Simulation summary

DFT-LDA run on Cd3Zn2Te5 [I-4m2] (remark: without LO-TO splitting) finished: highest-frequency Γ mode without LO–TO splitting = 206 cm^-1
rVV10 run on orthorhombic carbon diselenide [Cmce, no. 64] finished: lowest q = 0 optical phonon frequency ν_opt (minus sign if imaginary) = 32.50 cm^-1
HSE06 hybrid DFT run on tetragonal Gd4BiSbC4 [P4/mmm, no. 123] finished: density of states within about 0.2 eV of the Fermi energy = 0.256 states/eV per atom, spin polarization P close to the Fermi level = -2.30 %, largest single-site spin moment (m_max) = 6.972 Bohr magnetons
HSE06+D3 run on triclinic C12H4N2Se2 [P-1, no. 2] finished: calculated energy band gap = 1.27 eV
DFT (PBEsol) run on orthorhombic In2B2PAsSb2 [Amm2, no. 38] finished: density of states within about 0.2 eV of the Fermi energy = 0.442 states/eV per atom
HSE06 hybrid DFT run on KVHFBr2 [Pmmm] finished: largest single-site spin moment (m_max) = 1.920 Bohr magnetons
PET-OMat-S (machine-learned potential) run on B2 TiCo finished: polycrystalline longitudinal elastic wave velocity vl = 5.849 km s⁻¹, transverse elastic wave velocity in the polycrystal = 3.046 km s⁻¹, θD from the mean sound velocity = 428.8 K; vs observed: Debye temperature = 400 K (from elastic constants, quoted from Siethoff)
rev-vdW-DF2 run on trippkeite (copper(II) metaarsenite), -1.5% biaxial strain in the (110) plane finished: largest single-site spin moment (m_max) = 0.608 Bohr magnetons, E(ε) − E(0) = 2.766 meV per atom, avg. in-plane stress (+ = tension) = -1.790 GPa
AM05 run on hexagonal neptunium monophosphide [P63/mmc, no. 194] finished: density of states within about 0.2 eV of the Fermi energy = 2.411 states/eV per atom, Fermi-surface average of vF = 1.004 10⁵ m/s, spin polarization P close to the Fermi level = 76.51 %, largest single-site spin moment (m_max) = 3.502 Bohr magnetons, ΔE relative to the B1 phase = 181.3 meV per atom; vs observed: NpP (NaCl type, Fm-3m): ordered moment = 1.8 μB (for Np, smaller of two moments in 3+3- structure)
DFT (PBEsol) run on tetragonal FeCo5Ga2 [I4/mmm, no. 139], +1% uniaxial strain along [100] finished: density of states within about 0.2 eV of the Fermi energy = 0.941 states/eV per atom, spin polarization P close to the Fermi level = -57.20 %, largest single-site spin moment (m_max) = 2.695 Bohr magnetons, E(ε) − E(0) = 0.642 meV per atom, uniaxial normal stress (compression negative) = 1.999 GPa
optPBE-vdW run on rhombohedral BaCa2Cu2In2 [R-3m, no. 166] finished: density of states within about 0.2 eV of the Fermi energy = 0.854 states/eV per atom
HSE06 hybrid DFT run on tetragonal RbTl2TaSe4 [I-42m, no. 121] finished: calculated min. direct gap = 2.936 eV, hole eff. mass (directional harmonic avg.) = 0.531 mₑ
rMS-RPBEl run on orthorhombic Ti5Ga3 [Cmmm, no. 65] finished: volume = 16.0 Å^3/atom; vs observed: Ti5Ga3 (P63/mcm): volume = 16.55 Å³/atom (diffraction)
r2SCAN meta-GGA run on orthorhombic NbVN2 [Pmm2, no. 25] finished: density of states within about 0.4 eV of the Fermi energy = 0.158 states/eV per atom, energy per atom referenced to the Imm2 atomic arrangement = 21.50 meV per atom
HSE06+BSE run on Li3GaH6 [C2/m] finished: index of refraction at 589 nm (excitons included) = 2.362
DFT (PBEsol) run on Rh7Zn [Fm-3m] finished: lowest q = 0 optical phonon frequency ν_opt (minus sign if imaginary) = 118.1 cm^-1
SOGGA11 run on orthorhombic AuCuTe [Cmcm, no. 63] finished: density of states within about 0.2 eV of the Fermi energy = 0.138 states/eV per atom
EV93 run on monoclinic Sr4PbSnS6 [C2/m, no. 12] finished: calculated min. direct gap = 2.219 eV
DFT (PBEsol) run on tetragonal YSb2O4Cl [P4/mmm, no. 123] finished: me* = 0.26 mₑ
RS-DDH run on rhombohedral GaSCl [R3m, no. 160] finished: calculated min. direct gap = 4.514 eV
MACE-MPA-0 (machine-learned potential) run on tetragonal MnRu5Al4 [P4/mmm, no. 123] finished: bulk modulus K = 211 GPa
r2SCAN meta-GGA run on Y2TaMoCSi2 [Cm] finished: ρ_calc = 6.845 g/cm^3, mean NN distance = 2.321 angstrom, lattice parameter along the a axis = 11.23 angstrom, unit-cell edge length b = 3.848 angstrom, c lattice constant = 7.190 angstrom, lattice parameter β (conventional cell) = 125.2 °
DFT-LDA run on monoclinic Cu4HfZrSe6 [Pm, no. 6], +1.6% uniaxial strain along [010] finished: calculated energy band gap = 0.37 eV
MS0 run on orthorhombic In5N2Sb3 [Imm2, no. 44] (remark: doubtful: it includes the strain energy of another functional's geometry) finished: formation energy = 0.14 eV per atom